Calculated properties

When monoclinic Na3Mn2BiO6 (C2/m) (external pressure of 5 GPa) is calculated with CHGNet 0.3.0 (machine-learned potential), the volume is 12.0 A^3/atom. When α-TeO2 (P41212) is calculated with HSE06 hybrid DFT, the volume is 15.1 A^3/atom. As measured, TeO2 (P41212) has a volume of 14.66 Å³/atom (diffraction). We ran DFT (PBEsol) on hexagonal FeZn2Al6 (P-62m) ((0001) in-plane biaxial strain of +1%) and found that its volume is 14.8 A^3/atom. We ran PET-MAD-S 1.6 (machine-learned potential) on trigonal Sn6CO2 (P-31m) (remark: doubtful: it relaxed to a cell whose proportions differ from the given one's by over 8%) and found that its volume is 20.0 A^3/atom.